DFT results

Compound & Space group & System & Functional & Remark & E_f [eV atom⁻¹] & observed \\
\hline
hexagonal Ni5Si & P-62m, no. 189 & - & RPA@PBEsol & doubtful: it includes the strain energy of another functional's geometry & -0.21 & - \\
rhombohedral Au2CuSn4 & R-3m, no. 166 & - & MS-PBEl & doubtful: it includes the strain energy of another functional's geometry & -0.18 & - \\
trigonal NbMoSi2C4 & P3m1, no. 156 & - & HSE06 & doubtful: it includes the strain energy of another functional's geometry & 0.13 & - \\
MgMoF6 & R-3 & - & r2SCAN & doubtful: it includes the strain energy of another functional's geometry & -3.09 & - \\
Ca2GeS4 & P21/m & - & PBEsol & - & -1.38 & - \\
monoclinic C8H18N2Te4 & C2/m, no. 12 & - & LDA & doubtful: it includes the strain energy of another functional's geometry & -0.04 & - \\
orthorhombic TiCo2B4 & Immm, no. 71 & - & LDA & doubtful: it includes the strain energy of another functional's geometry & -0.72 & - \\
cubic MoNi7 & Fm-3m, no. 225 & - & PBEsol & - & 0.02 & - \\
tetragonal KLaCl4 & P4/mmm, no. 123 & - & r2SCAN & - & -2.60 & - \\
Ga5Al3As8 & R3m & - & PBEsol+D3 & doubtful: it includes the strain energy of another functional's geometry & -0.37 & - \\
cubic Zr4Fe7Ge6 & Im-3m, no. 229 & - & PBEsol & doubtful & -0.55 & - \\
tetragonal Ni5SnS2 & I4/mmm, no. 139 & - & LDA & doubtful: it includes the strain energy of another functional's geometry & -0.35 & - \\
YWAs3 & P21/m & - & r2SCAN & - & -0.29 & - \\
monoclinic Au2HgSiSSe3 & Cm, no. 8 & - & r2SCAN-L & - & -0.19 & - \\
rhombohedral ScIn3S6 & R32, no. 155 & R32 order with 38% unlike pairs & HSE06 & - & -0.98 & - \\
PtAuPb2 & P-3m1 & - & HSE06 & doubtful: it includes the strain energy of another functional's geometry & -0.20 & - \\
rhombohedral sodium trifluorozincate (NaZnF3) & R3c, no. 161 & - & LDA & - & -2.94 & NaZnF3 (Pnma): formation enthalpy = -1341 kJ/mol (powder, 298 K, quantitative DTA of the reaction NaF + ZnF2) \\
trigonal CdZn7O8 & P3m1, no. 156 & - & BLYP & - & -1.58 & - \\
NaNbS2 & P-6m2 & - & RPA@r2SCAN & - & -1.47 & - \\
tetragonal Sr2Pt4Si3 & I-4m2, no. 119 & - & LDA & doubtful: it includes the strain energy of another functional's geometry & -0.88 & - \\
orthorhombic gallium orthoniobate (GaNbO4) & Cmmm, no. 65 & - & HSE06 & - & -2.38 & - \\
delafossite AgInO2 & R-3m & - & HSE06 & - & -1.12 & - \\
tetragonal FeCo2Al3 & I4/mmm, no. 139 & I4/mmm order with 67% unlike pairs & MACE-MPA-0 (machine-learned potential) & - & -0.52 & - \\
hexagonal CoNiAg2 & P-6m2, no. 187 & - & SOGGA & - & 0.38 & - \\